DFT results

Within HSE06, Nb4VSe8 (space group P63/mmc, no. 194) (at 8 GPa) is found to have a calculated energy gap of 0.00 eV. MgPbO2 (space group P4mm, no. 99) was studied in PBE0@PBE, where its calculated energy gap equals 3.35 eV. Within vdW-DF-C09, MnSSe (space group P2/m, no. 10) is found to have a calculated energy gap of 0.00 eV. Ba2CaTeO6 (space group Fm-3m, no. 225) (at 3 GPa) was studied in PBE0@PBE, where its calculated energy gap equals 6.07 eV. When CdSe (F-43m) is measured, the band gap is 1.7 eV (sphalerite, 300 K, direct). Within r2SCAN, zinc-blende CdSe is found to have a calculated energy gap of 1.14 eV. In experiments on KCdCO3F (P-6m2), the optical gap is 5.46 eV (powder, UV-vis diffuse reflectance). Within GLLB-SC, KCdCO3F (space group P-6m2, no. 187) is found to have a calculated energy gap of 4.18 eV. TaNbP2 (space group Imm2, no. 44) (+0.5% uniaxial strain along [100]) was studied in PBE, where its calculated energy gap equals 0.00 eV. Within mBJ, Mg2TiGeO6 (space group R3, no. 146) is found to have a calculated energy gap of 4.40 eV.